Simulation summary

MACE-MPA-0 (machine-learned potential) predicts that a V_Ga (q = 0) center in AlGaN2 (R-3m, #166) (28-atom cell, from the pure elements) has a formation energy of 2.1 eV.
DFT (PBEsol) gives NbIrSi(001) (Pnma, #62) (10.9 Å film) a DOS near E_F (about ±0.2 eV) of 0.712 states/eV per atom.
DFT-LDA predicts that a sheet of W2SSe3 (C2/m) (1 layer) (remark: doubtful) has an electron affinity of 4.0 eV.
DFT-LDA predicts that Sn4S6TeSe (Pm, #6) has a volume per atom of 23 Å³/atom.
DFT (PBE) predicts that a (110) thin film of InSb (about 12 Å thick) has an ionization potential of 4.5 eV.
r2SCAN meta-GGA gives a Sb_Mo center in NbMoCN (P3m1, #156) (11.1% Sb) a DOS near E_F (about ±0.4 eV) of 0.377 states/eV per atom.
r2SCAN meta-GGA gives NaLiNb2O6 (C2/c) an average ε_∞ of 3.706 and a polarization-averaged long-wavelength refractive index of 1.925.
PET-OMAD-S (machine-learned potential) gives a Zn_Ga center (site 2 of 3) in Ga3Al4As7 (Cm, #8) (1 in 9) an energy of substitution of 0.6 eV.
WC predicts that a S_Se (q = 0) center in LiCrSSe (R3m, #160) (28-atom cell) has a total spin magnetic moment of the cell of 21 Bohr magnetons and a maximum site-projected spin moment of 2.779 Bohr magnetons.
DFT-LDA gives FeAsS (P2_1/c, #14) a unit-cell edge length a of 5.630 Å, a cell parameter along the b axis of 5.560 Å, a c-axis lattice parameter of 5.654 Å, a D_calc of 6.604 g/cm^3, an average nearest-neighbour interatomic distance of 2.211 Å and a cell angle beta (conventional cell) of 112.3 °. In experiments on it, a = 5.761, b = 5.684, c = 5.767 Å (single crystal, 298 K, single-crystal X-ray diffraction, on the paper's own axes) and the density is 6.05 g/cm³ (arsenopyrite, specific gravity of mineral).
PBE+D4 gives Li2HOI(001) (Pnma, #62) (9.7 Å film) (remark: doubtful: it includes the strain energy of another functional's geometry) a surface energy per unit area of 0.3 J/m^2.
DFT (PBE) gives the (11-20) surface of GaAlPSb (R3m) (8.3 Å film) an electron affinity of 4.1 eV.
DFT (PBEsol) gives CdPd7Si4 (Cm, #8) (middle pair) (remark: doubtful: the cells may differ in a second way, such as a distortion that only some of them made, so their differences needn't come from the stated change) a DOS near E_F (about ±0.4 eV) of 0.303 states/eV per atom and a binding energy E_b of the defect pair (negative for attraction) of -0.824 eV.
optB88-vdW predicts that a sheet of orthorhombic PdS2 (Pbca) (4 layers) has an electron affinity of 4.9 eV.
DFT (PBEsol) predicts that Mg3ZnO4(010) (C2/m, #12) (6.0 Å film) has an average nearest-neighbour interatomic distance of 1.993 Å, a distance between the top and bottom atomic planes of the slab of 4.525 Å and a minimum nearest-neighbour distance of 1.978 Å.
DFT-LDA predicts that a sheet of CrPS4 (C2/m) (1 layer) has an ionization potential of 5.8 eV.
PET-MAD-S 1.6 (machine-learned potential) gives YSc2N3 (Immm, #71) a polycrystalline shear modulus in the Voigt-Reuss-Hill approximation of 142.0 GPa, an E_VRH of 334.0 GPa, a Poisson's ratio (Voigt–Reuss–Hill average) of 0.176, a polycrystalline longitudinal sound velocity of 8.585 km/s, a polycrystalline transverse sound velocity of 5.381 km/s and a θ_D^el of 760.9 K.
HSE06@PBE predicts that In3Al2N5 (Cm) has a theoretical bandgap of 1.7 eV. In the lab, Al0.40In0.60N (alloy, P63mc) shows an optical gap of 2.3 eV (film, 298 K, apparent gap, high residual carrier concentration, optical transmittance).
DFT (PBE) gives SrZn5 (P6/mmm, #191) (remark: doubtful: it includes the strain energy of another functional's geometry) an E_f of -0.2 eV atom⁻¹.
r2SCAN meta-GGA gives ZrTiSi2(100) (Pmn2_1, #31) (7.5 Å film) (remark: doubtful: it includes the strain energy of another functional's geometry) a surface energy per unit area of 1.9 J/m^2.
DFT-LDA predicts that a Si_Pd (q = 0) center (4-fold site) in Pd2Si (P31m, #157) (27-atom cell) has an average outward breathing displacement of the defect's nearest neighbours of 0.131 Å and a maximum atomic displacement in the host lattice of 0.229 Å.
AM05 gives Cd3ZnTe4 (Amm2, #38) an E_f of -0.3 eV atom⁻¹.
HSE06 hybrid DFT predicts that a Nb_Mo center in a sheet of MoSe2 (14.3% Nb) (remark: doubtful: the cells may be in different spin or electronic states, so their differences needn't come from the stated change) has a theoretical max. energy gap near E_F of 1.579 eV.
DFT (PBEsol) predicts that MgZn3S4(11-20) (P3m1, #156) (3.8 Å film) has an electron affinity of 3.2 eV.